Simulation summary

cubic zirconia by GW (G0W0 from LDA) => calculated band gap 4.91 eV; vs experiment: band gap 6.1 eV (cubic, direct)
HfZr2O6 (Immm), at 1.5 GPa by DFT-PBEsol => calculated band gap 3.41 eV
zinc metastannate (P2/c, No. 13) by DFT-PBE (remark: doubtful) => shear modulus (Hill average) 34.73 GPa, Young's modulus (Hill average) 92.39 GPa, Poisson's ratio (Hill average) 0.330, longitudinal speed of sound in a polycrystal 4.557 km/s, transverse speed of sound in a polycrystal 2.295 km/s, elastic Debye temperature 337.6 K
pyrophanite (manganese titanate) (R-3, No. 148), (0001) in-plane biaxial strain of -4.5% by rigid-ion Morse (force field) => volume 10.5 Å³/atom; vs experiment: unstrained MnTiO3 (R-3): volume 10.89 Å³/atom (diffraction)
GeBiSbSe4 (Cm, No. 8) by rev-vdW-DF2 => calculated smallest direct gap 0.350 eV
CdZnSSe (P3m1), -1.5% biaxial strain in the (0001) plane by DFT (LDA) => volume 22.0 Å³/atom
trigonal selenium, under 3 GPa pressure by r2SCAN+D3(BJ) => volume 23.5 Å³/atom; vs experiment: Se (P3221) at ambient pressure: volume 27.10 Å³/atom (diffraction)
FeMgZnH6 (F-43m, No. 216) by DFT-HSE06 => calculated band gap 3.98 eV
WMoSe4, sheet, +1% biaxial strain in its plane by PET-OMat-S (machine-learned potential) => energy relative to the unstrained cell 2.516 meV/atom, mean in-plane stress, positive in tension 1.244 N/m
CuAu-ordered Ga2PAs, (100) in-plane biaxial strain of +2% by DFT (LDA) => volume 21.5 Å³/atom
PdPt3SiGe3 (Pm) by MS2 => calculated band gap 0.00 eV
BiSbSe3 (Immm) by DFT-r2SCAN => volume 27.7 Å³/atom
germanium carbide (P3m1, No. 156) by DFT (LDA) => calculated smallest direct gap 3.560 eV
ZrWGe4 (P2) by DFT-PBE => formation energy -0.22 eV/atom
TiZrH2 (Pm, No. 6) by DFT-PBE => formation energy -0.36 eV/atom
Ca2H3PO6 (P-62m, No. 189) by r2SCAN+D3(BJ)-ATM => volume 10.3 Å³/atom
Ga2InAlO6 (P-3m1, No. 164), under biaxial strain of +1.5% in the (10-10) plane, other dimensions fixed by DFT-r2SCAN => calculated band gap 2.31 eV
Ga2S2Te (I41md, No. 109), under biaxial strain of +2.4% in the (001) plane, other dimensions fixed by PET-OMat-S+D3(BJ) (machine-learned potential) => energy relative to the unstrained cell 6.063 meV/atom, mean in-plane stress, positive in tension 1.492 GPa
GeOS (P4/nmm, No. 129) by DFT (LDA) => density of states within about 0.2 eV of the Fermi level 0.507 states/eV per atom
RuTiBa2O6 (Fm-3m, No. 225), initial structure: I4/m by DFT-PBE => density of states at the Fermi level 0.234 states/eV per atom, energy relative to the Fm-3m structure 0.00 meV/atom
NiCo2Si6 (I4/mmm, No. 139), (001) in-plane biaxial strain of -2.4% by PET-OMat-S (machine-learned potential) (remark: without LO-TO splitting) => highest zone-center phonon frequency 394 cm-1
ZnMg2Cl6 (C2/m, No. 12), (100) in-plane biaxial strain of +2% by PBE+D3(BJ) => calculated band gap 4.59 eV
inverse spinel magnesium gallate (Imma, No. 74), ε = -2.4% along [010], all other strain components zero by GLLB-SC (remark: doubtful) => hole mass (harmonic mean over directions) 1.175 m_e
Cd2Mg2I5Cl3, nanosheet, biaxial in-plane strain ε = +2% by MACE-MPA-0 (machine-learned potential) => energy relative to the unstrained cell 3.874 meV/atom, mean in-plane stress, positive in tension 0.600 N/m
NbYPb2O6 (Fm-3m, No. 225) by DFT-PBE => calculated smallest direct gap 2.320 eV
lithium niobite (P-3m1, No. 164) by SevenNet-l3i5 (machine-learned potential) => energy relative to the P63/mmc order 453.2 meV/atom
TiRuIrAl (P4mm) by MACE-MPA-0 (machine-learned potential) (remark: without LO-TO splitting) => highest zone-center phonon frequency 367 cm-1
Co2CaO4 (Cmcm, No. 63) by MACE-MPA-0 (machine-learned potential) => volume 10.6 Å³/atom
Al2AgCo (P4/mmm, No. 123), (001) in-plane biaxial strain of -3.6% by DFT-PBEsol => lattice constant a 2.752 Å, lattice constant c 7.079 Å, density 6.839 g/cm³, mean distance to the nearest neighbour 2.510 Å, shortest distance from Ag to its first shell of neighbours 2.752 Å, longest distance from Ag to its first shell of neighbours 2.852 Å
SnPtCuAg (F-43m, No. 216) by DFT-PBE => formation energy -0.11 eV/atom
Cu4Hf3Ge2 (P-62m, No. 189), under uniaxial strain of +3.6% in the [11-20] direction by DFT (LDA) => volume 14.9 Å³/atom
CsCl-type cobalt aluminide by revPBE => volume 11.9 Å³/atom